When FePt2 (Immm) is calculated with r²SCAN, the formation energy is -0.28 eV per atom.
When Cd2 Mg1 Se5 Zn2 (#119) is calculated with vdW-DF3-opt2, the volume is 25.9 Å³ per atom.
When Ag2 Cd2 Cl3 I3 (#8) is calculated with GGA-PBEsol, the mean electron effective mass is 0.26 electron masses.
In the lab, AgGa0.5In0.5Te2 (alloy, I-42d) shows a band gap of 1.12 eV (film, 295 K, optical absorption edge). We ran HISS on Ag2 Ga1 In1 Te4 (#121) and found that its calculated band gap is 0.88 eV.